DFT results

| Crystal | Space group | Theory | Result | lab value |
|---|---|---|---|---|
| MnSi | Pm-3m | r2SCAN meta-GGA | elastic constant C44 150.3 GPa; polycrystalline Poisson's ratio ν (Hill average) 0.286; speed of sound (longitudinal, polycrystalline) 8.066 km s⁻¹; transverse acoustic velocity vT in polycrystalline form 4.415 km s⁻¹; elastic Debye temperature θD 667.6 K | MnSi (P213): Debye temperature 660 K (single crystal, from elastic constants, from measured low-temperature elastic constants) |
| As2NiO9Sr3 | P-3m1 | MACE-MPA-0 (machine-learned potential) | elastic constant C44 77.17 GPa; polycrystalline Poisson's ratio ν (Hill average) 0.236; speed of sound (longitudinal, polycrystalline) 6.615 km s⁻¹; transverse acoustic velocity vT in polycrystalline form 3.886 km s⁻¹; elastic Debye temperature θD 562.2 K | - |
| AlCoIr6 | P4/mmm | PET-OMat-S (machine-learned potential) | elastic constant C44 183.4 GPa; highest phonon frequency at q = 0 for the cell used in the calculation 282.0 cm^-1; polycrystalline Poisson's ratio ν (Hill average) 0.267; speed of sound (longitudinal, polycrystalline) 5.125 km s⁻¹; transverse acoustic velocity vT in polycrystalline form 2.891 km s⁻¹; elastic Debye temperature θD 397.6 K | - |
| YScSe | P4/nmm | PET-MAD-S 1.6 (machine-learned potential) | elastic constant C44 46.67 GPa; polycrystalline Poisson's ratio ν (Hill average) 0.284; speed of sound (longitudinal, polycrystalline) 4.667 km s⁻¹; transverse acoustic velocity vT in polycrystalline form 2.561 km s⁻¹; elastic Debye temperature θD 303.8 K | - |